Simulation summary

Within LAK, InCu2AuSn2 (space group I4mm) (constrained to the AgCu2AuSn2 lattice) is found to have a density of electronic states g(E) within roughly 0.2 eV on either side of the Fermi level of 0.269 states/eV per atom.
Co (space group Im-3m) was studied in PBEsol, where its density of electronic states g(E) within roughly 0.2 eV on either side of the Fermi level equals 1.499 states/eV per atom, its mean Fermi speed equals 3.168 10⁵ m/s, its spin polarization ratio near the Fermi energy equals -81.00 %, its largest on-site spin moment equals 1.818 Bohr magnetons and its energy relative to hcp equals 113.7 meV per atom. Experiment gives Co (Im-3m) an ordered moment of 1.7 μB (film, for Co).
Within PBEsol, ScInGaN3 (space group Imm2) (-2.4% isotropic strain within the (001) plane) is found to have a volume of 13.4 Å³ per atom.
Within GFN1-xTB (tight binding), Ag2I3 (space group R-3c) is found to have a volume of 32.3 Å³ per atom.